Calculated properties

When Th2SbP (R-3m) is calculated with DFT-PBEsol, the theoretical energy band gap is 0.00 eV.
In the lab, Ba2MgB6O12 (R-3) shows an optical gap of 6.97 eV (single crystal, UV transmission cut-off). We ran DFT-HSE06 on rhombohedral Ba2MgB6O12 (R-3) and found that its theoretical energy band gap is 7.19 eV.
When orthorhombic Ga16Mo7O42(SO6) (Fmmm) is calculated with r2SCANh, the theoretical energy band gap is 1.74 eV.
When Nb3Ge (Pm-3n) is measured, the band gap is 0 eV (a metal, no gap). When Nb3Ge (P42/n) is calculated with r2SCAN+rVV10, the theoretical energy band gap is 0.00 eV.